Computed values

r2SCAN+rVV10 run on HfWTe (P4/nmm) finished: shear elastic modulus = 48 GPa, E-modulus = 119 GPa
r2SCAN+rVV10 run on SnSbSe₃ (P2₁/m) finished: total magnetic moment per atom = 0.00 μ_B/atom
r²SCAN run on 2H-NaTaS₂ finished: total magnetic moment per atom = 0.00 μ_B/atom
PBEsol run on Ni₃InGa₂ (P2₁2₁2₁) finished: mass per unit volume = 8.97 g/cm³, density of states at the Fermi energy = 0.39 per eV per atom
r2SCAN+U run on Be18Al3CrO24 (P-31m) finished: E_form = -3.04 eV atom⁻¹
r²SCAN run on ErInO₃ (R3c) finished: average energy of the polar LO modes = 70 meV, high-frequency dielectric constant ε∞ used in the polaron model = 4.09, static relative permittivity εs entering the polaron model = 13.1
r²SCAN run on MnNi₆Cu (Fm3̄m) finished: mass per unit volume = 8.92 g/cm³, ΔE vs. competing phases = 58 meV atom⁻¹, cohesive energy (E_coh) = 4.42 eV atom⁻¹, density of states at the Fermi energy = 0.93 per eV per atom
r²SCAN run on BeSnP₂ (P4̄m2) finished: computed minimum direct energy gap = 1.61 eV
a model fitted to full electron-phonon transport (PBEsol, on bands fitted to HSE06's, with spin-orbit coupling) run on ordered BaSn₂Te₂.₅Se₀.₅ (P3̄m1), carriers: both finished: optimal orientation-averaged n-type S²σ from a model fitted to full e-ph matrix elements = 6.6 μW/(cm K²), maximum p-type power factor (direction-averaged, from a model fitted to full matrix elements) = 7.2 μW/(cm K²)
r²SCAN run on AlMoO₄ (C2/m), temperature: 300 finished: lattice contribution to the thermal conductivity at 300 K, maximized over direction (Boltzmann equation, r2SCAN functional) = 36.63 W/m·K, r2SCAN-BTE orientationally averaged lattice thermal conductivity at 300 K in the isotopically pure limit = 28.11 W/m·K, Γ_4ph/Γ_total of heat-carrying phonons at 300 K (r2SCAN, BTE) = 2.8 %, phonon mean free path at 50% cumulative lattice thermal conductivity at 300 K (BTE, r2SCAN) = 42.5 nm, aa component of the lattice thermal conductivity tensor at 300 K (BTE with r2SCAN force constants) = 21.78 W/m·K, κph(300 K) parallel to b from the Peierls–Boltzmann equation at the r²SCAN level = 36.63 W/m·K
r²SCAN run on RuBe₃ (Pmma), (201) surface (remark: may be polar) finished: surface energy = 2.80 J/m2
vdW-DF-cx run on MoTe₂ (P3̄m1) finished: average volume per atom = 24.6 A^3/atom [expt.: MoTe2 (P63/mmc): volume 24.96 Å³/atom (diffraction)]
r²SCAN run on Ca2Nb2O7 (P21) finished: lattice contribution to the thermal conductivity at 300 K, maximized over direction (Boltzmann equation, r2SCAN functional) = 3.11 W/m·K
linear response in r2SCAN run on Y₃NS (C2/m), spin-orbit: if heavy finished: r2SCAN e-ph coupling parameter λ (incl. SOC correction, if any) = 0.30
r2SCAN+D4 run on Al₂C (R3̄m) finished: shear elastic modulus = 78 GPa, E-modulus = 195 GPa
HSE06 run on Pd₃SnO₈ (P2/m), temperature: 300 finished: lattice part of the thermal conductivity parallel to c at 300 K (Boltzmann transport theory, HSE06 hybrid DFT) = 32.33 W/m·K
r2SCAN with the gap of HSE06, with independent particles run on YMgScS₄ (Imma) finished: extinction coefficient k of the film at 193 nm = 1.33, n (film, λ = 193 nm) = 2.53
r2SCAN+rVV10 run on BaPdSc₄O₄(OH)₈ (P1̄) finished: mass per unit volume = 4.17 g/cm³, ΔE vs. competing phases = 61 meV atom⁻¹, cohesive energy (E_coh) = 5.19 eV atom⁻¹
HSE06 run on Ba₁₆GeO₁₇ (P1) finished: computed band gap = 2.45 eV
r²SCAN run on ScTa3O6 (P6322) finished: computed band gap = 1.46 eV
r2SCAN+U run on BaCo(SO4)2 (R-3) (remark: the magnetic order is undecided) finished: max. atomic moment = 2.66 μ_B, saturation magnetisation μ_0M_s = 0.22 T, energy change from FM to the most stable non-FM ordering = 0.0 meV per magnetic atom
r2SCAN+rVV10 run on ZnSb₂ (P4₁2₁2), (001) surface finished: ionisation energy = 4.62 eV
r2SCANh run on Tl2BaO4 (I4/m) finished: E_form = -1.27 eV atom⁻¹
HSE06 run on spinel Zr₃N₄ finished: computed minimum direct energy gap = 1.76 eV, mass per unit volume = 5.81 g/cm³, ΔE vs. competing phases = 43 meV atom⁻¹ [expt.: Zr3N4 (cubic (c-Zr3N4), I-43d): density 7.15 g/cm³; Zr3N4 (cubic Th3P4 type, I-43d): band gap 1.6 eV (direct; spectroscopy combined with theory, soft X-ray spectroscopy)]
OFR2 run on Fe4Ni (I4/m) finished: average volume per atom = 11.3 A^3/atom
r²SCAN run on Sc₃AlN (Pm3̄m), (110) surface finished: vacuum work function = 2.69 eV
phonons alone in PBEsol, at 300 K, with spin-orbit coupling run on Sc3Hf3Os4Ir2 (P-3m1) finished: phonon-limited electrical resistivity at 300 K including spin-orbit coupling = 2.86 μΩ-cm, electronic mean free path ℓ at T = 300 K with spin–orbit interaction = 76.1 nm
r²SCAN run on Ti₃ON (R3̄), (101̄1) surface finished: surface energy = 2.08 J/m2
r²SCAN run on Zn₃Ga₉O₁₆ (P4̄m2), (001) surface finished: ionisation energy = 6.05 eV
r2SCAN+rVV10 run on YAl₃(BO₃)₃(OH)₃ (R3) finished: average volume per atom = 8.3 A^3/atom
HSE06 run on BeH₂ (I4̄2d) finished: total magnetic moment per atom = 0.00 μ_B/atom
r2SCAN+rVV10 run on BaPd₃Hf₄O₁₂ (Im3̄) finished: E_form = -2.74 eV atom⁻¹